Calculated properties

| crystal | space group | case | theory | remark | result | experimental value |
|---|---|---|---|---|---|---|
| wolframite-type MgMoO4 | - | point defect Ga_Mg | the study of a defect in HSE06 (with r2SCAN's lattice and size correction) | - | HSE06 donor charge transition level below the conduction band minimum 0.63 eV; HSE06-calculated depth ΔE of the deepest defect level from the closer of Ec and Ev 0.63 eV | - |
| As4 Si1 Te7 | P-3m1 | - | r2SCAN with spin-orbit coupling | - | E_inv (r2SCAN, negative for inverted bands) 0.20 eV | - |
| F7 Hf1 Sm1 (001) surface | P21 | - | r²SCAN | - | CO adsorption energy with the functional used in this calculation -0.353 eV; CO bond length after adsorption 1.121 angstrom | - |
| Hf1 N2 Zr3 | P-3m1 | - | r²SCAN | - | mass density 8.24 g/cm³; energy relative to competing phases 30 meV per atom; cohesive energy 6.86 eV per atom; DOS(EF) 0.68 per eV per atom | - |
| BiZnO3 | R3 | - | r²SCAN | - | compression modulus 131 GPa | - |
| NiTeO3 | Pnma | - | r2SCAN+U | without LO-TO splitting | top zone-centre optical mode 696 cm-1 | - |
| NaCl-type InSe | - | - | r2SCAN+rVV10, for its lowest face | - | surface energy 0.25 J m⁻²; work function 4.68 eV | InSe (R3m): work function = 4.5 eV ((001) face, XPS secondary-electron cutoff) |
| In1 S3 Sc1 | Cmc21 | - | HSE06+D3 | - | calculated electronic band gap 2.61 eV | - |
| Ge1 Pr1 Si1 | Imma | - | r²SCAN | - | mass density 6.00 g/cm³; energy relative to competing phases 47 meV per atom; DOS(EF) 0.37 per eV per atom | - |
| Cu24Al5 | I-43m | (100) surface | BEEF-vdW, on RPBE's structures | - | BEEF-vdW sulfur adsorption energy E_ads -1.56 eV | - |
| Bi3AsS6 | P21/m | - | r2SCAN+rVV10 | - | E_f -0.31 eV per atom | - |
| C54 TiGe2 (311) surface | Fddd | - | r²SCAN | on (311), O next to Ti, H to Ge and Ti | r2SCAN H2O* dissociation barrier 0.55 eV; ETS for H2O dissociation in r2SCAN -0.495 eV | - |
| Bi1 Ca2 Cr1 O6 | Cmc21 | - | r2SCAN+U | the magnetic order is undecided | largest atomic magnetic moment 0.80 Bohr magnetons; net magnetization 0.08 T; magnetic energy difference ΔE = E_other − EFM (lowest-energy other order) 0.0 meV per magnetic atom | - |
| Cr1 Rh1 Ti2 | P4/mmm | - | r²SCAN | - | E_f -0.47 eV per atom | - |
| Ag8InAs7Se16 | P-1 | no spin | r2SCANh | - | calculated Eg^dir 1.12 eV; mass density 6.20 g/cm³ | - |
| Ce3 S2 Si1 | Immm | - | r2SCAN+rVV10 | - | cell volume per atom 25.7 Å^3/atom | - |
| Al2 Ca1 O7 Sb2 | R32 | - | r2SCAN+rVV10 | - | mass density 4.16 g/cm³; energy relative to competing phases 78 meV per atom; cohesive energy 5.48 eV per atom | - |
| Na6 O4 Zn1 | P63mc | - | r2SCAN+rVV10 | - | mass density 3.15 g/cm³; energy relative to competing phases -11 meV per atom; cohesive energy 3.30 eV per atom | - |
| A15 Mo3Si (211) surface | - | - | GGA-PBEsol | - | work function φ 4.34 eV | - |
| La3 Ni4 O2 P4 | I4/mmm | - | r²SCAN | - | E_f -1.71 eV per atom | - |
| Zn2SnS4 | I-42m | - | r²SCAN | - | mass density 3.97 g/cm³; energy relative to competing phases 42 meV per atom; cohesive energy 3.30 eV per atom | - |
| Ag2HgSnSeS3 | Cm | - | HSEsol | - | E_f -0.32 eV per atom | - |
| Al3 Cu2 Th1 | P6/mmm | - | r²SCAN | - | compression modulus 116 GPa | - |
| Ca1 Pb1 Zn1 (11-20) surface | P63mc | - | r²SCAN | - | work function φ 3.66 eV | - |